Calculated properties

compound  symmetry  method  result  measured
Mn2NiPt  I4/mmm, #139  DFT-PBE  volume 13.2 Å³/atom  -
NiPd  Fd-3m, #227  DFT-r2SCAN  theoretical band gap 0.00 eV  -
Ni2CoO4 spinel  Fd-3m, #227  DFT-r2SCAN  density 5.95 g/cm³; energy above competing phases -28 meV/atom; cohesive energy 4.86 eV/atom; states at Fermi level 0.27 per eV per atom  -
LuRu3SiB  P6/mmm  DFT-r2SCAN  theoretical band gap 0.00 eV  -
MnFe2S4  Imma, #74  DFT-r2SCAN  energy of formation -0.71 eV/atom  -
KPt2S3  R-3m, #166  r²SCAN+rVV10  volume 22.5 Å³/atom  volume 22.63 Å³/atom (diffraction)
YbCuAl2  R-3m, #166  DFT-r2SCAN  net moment 0.00 μB/atom  -
NbIr2Sn2Sb  P3m1, #156  DFT-r2SCAN  net moment 0.00 μB/atom  -